Calculated properties

When 4H-SiC (-1.2% (0001) biaxial strain) is calculated with GW (G₀W₀@PBEsol), the calculated band gap E_g is 2.98 eV. As measured, unstrained SiC (4H, P63mc) has a band gap of 3.25 eV (298 K).
When Ta3Mo2C5 [Immm, no. 71] (+2% (100) biaxial strain) is calculated with WC, the calculated band gap E_g is 0.00 eV.
We ran GW (G₀W₀@PBE) on hexagonal diamond (C) and found that its calculated band gap E_g is 4.70 eV. Experimentally, C (diamond, Fd-3m) has a band gap of 5.47 eV (300 K).
We ran HSE06@PBE on HfSnO4 [P4/mmm, no. 123] (under 12 GPa pressure) and found that its calculated band gap E_g is 2.68 eV.
We ran HSE06@PBE on zinc-blende AlP [F-43m] and found that its calculated band gap E_g is 2.29 eV. Measurements on it find a band gap of 2.45 eV (300 K).
When LaYO3 [Pnma] is calculated with HSE06@PBE (remark: doubtful), the calculated band gap E_g is 7.03 eV.
We ran HSE06@PBE on HfBr4 [P-43m, no. 215] and found that its calculated band gap E_g is 5.25 eV.
We ran HSE06 on ordered AlSe0.875S0.125 [Cm, no. 8] and found that its calculated band gap E_g is 1.86 eV.
When Na2SeO3 [P321, no. 150] (+1.5% (0001) biaxial strain) is calculated with HSE06@PBE, the calculated band gap E_g is 5.36 eV.
We ran HSE06 on MgGeN2 [P3m1, no. 156] (+0.8% strain applied along the [0001] axis) and found that its calculated band gap E_g is 1.20 eV. In experiments on MgGeN2 (Pna21), the band gap is 4.28 eV (film, optical transmittance).
We ran PBEsol on TaW7 [C2/m, no. 12] (-0.75% (001) biaxial strain) and found that its calculated band gap E_g is 0.00 eV.
When CsSnI2Br [P4/mmm, no. 123] is calculated with LDA, the calculated band gap E_g is 0.00 eV. Measurements on CsSnI2Br (phase not stated) find an optical gap of 1.37 eV (Tauc plot).
When W2Mo2S5Se3 [P3m1, no. 156] is calculated with HSE06, the calculated band gap E_g is 0.77 eV.
We ran PBE on ordered Sn0.25Ge0.5Si0.25 [Cm, no. 8] and found that its calculated band gap E_g is 0.00 eV.
We ran r2SCAN on Ta2I2F11 [C2] and found that its calculated band gap E_g is 0.00 eV.
When MoReSn2S8 [P3m1] is calculated with LDA, the calculated band gap E_g is 0.00 eV.